Computed values

With r2SCAN+rVV10, we obtain for Br2 S1 (#109) a formation energy of 0.09 eV per atom.

Calculations on Co1 P1 Si1 (#31) with DFT-r2SCAN yield a volume of 12.9 Å³ per atom.

Calculations on C8 F15 N3 Si6 (#143) with r2SCAN+rVV10 yield a bulk modulus of 56 GPa.

Calculations on Be2 Se3 Zn1 (#36) with DFT-r2SCAN yield a net magnetic moment of 0.00 μB per atom.

With DFT-r2SCAN, we obtain for H6 K2 Os1 Sn1 (#225) a volume of 12.8 Å³ per atom.

With DFT-r2SCAN, we obtain for Cu5 F18 Mn4 (#5) (remark: the magnetic order is undecided) a largest atomic moment of 4.14 μB and a lead of parallel spins over the best other order of -11 meV per magnetic atom.

Calculations on Mn2 O3 (#12) with r2SCAN+rVV10 yield a formation energy of -1.93 eV per atom. When Mn2 O3 (phase not stated) is measured, the formation enthalpy is -971 kJ/mol (298 K).

With r2SCAN+rVV10, we obtain for defect pyrochlore NaSbO3 a volume of 13.4 Å³ per atom. Experimentally, it has a volume of 13.27 Å³/atom (diffraction).

Calculations on chalcopyrite AgFeSe2 (I-42d) (transition: Néel) with r2SCAN fit to orders, Monte Carlo yield a Néel temperature by the fit to orders of 806 K.

Calculations on B4 Rh1 Ta3 (#47) with DFT-PBE yield a net magnetic moment of 0.00 μB per atom.

Calculations on Ni1 O5 Sr2 Tl1 (#46) with r2SCAN+U yield a formation energy of -1.84 eV per atom.

With DFT-PBE, we obtain for Bi1 Rh1 S1 (#198) a density of 9.53 g/cm³, an energy above competing phases of -35 meV/atom and a cohesive energy of 4.17 eV/atom. Experiment gives it a density of 9.88 g/cm³ (pyrite-type derivative, 298 K, X-ray density).

Calculations on S3 Zr1 (#11) with DD-r2SCANH with spin-orbit coupling yield an excess of the least direct gap over the band gap by DD-r2SCANH of 0.03 eV.

Calculations on Ba2CdP2 (Ibam) with DFT-PBE yield a net magnetic moment of 0.00 μB per atom.

Calculations on Ga1 P1 Si3 (#9) with DFT-r2SCAN yield a net magnetic moment of 0.00 μB per atom.

With PET-OMat, on slabs that it relaxed and DFT didn't, we obtain for Fe1 La1 O4 (#141) a mean surface energy of the equilibrium shape, from slabs that a learned potential alone relaxed of 0.29 J/m², a share of the equilibrium shape on its main form of face, from slabs that a learned potential alone relaxed of 92 %, a flatness of the equilibrium shape, from slabs that a learned potential alone relaxed of 1, an elongation of the equilibrium shape, from slabs that a learned potential alone relaxed of 1.63 and a sphericity of the equilibrium shape, from slabs that a learned potential alone relaxed of 0.88.